Computed values

compound, symmetry, case, measured, method, remark, highest optical phonon frequency at Γ [cm⁻¹]
1T-PtS2, -, biaxially strained by -3% in the (10-10) plane, "PtS2 (P-3m1): highest zone-centre phonon 343 cm⁻¹ (film, Raman)", GFN1-xTB (tight binding), without LO-TO splitting, 321
CaMgSi3, Pmn21, -, -, GGA-PBEsol, without LO-TO splitting, 440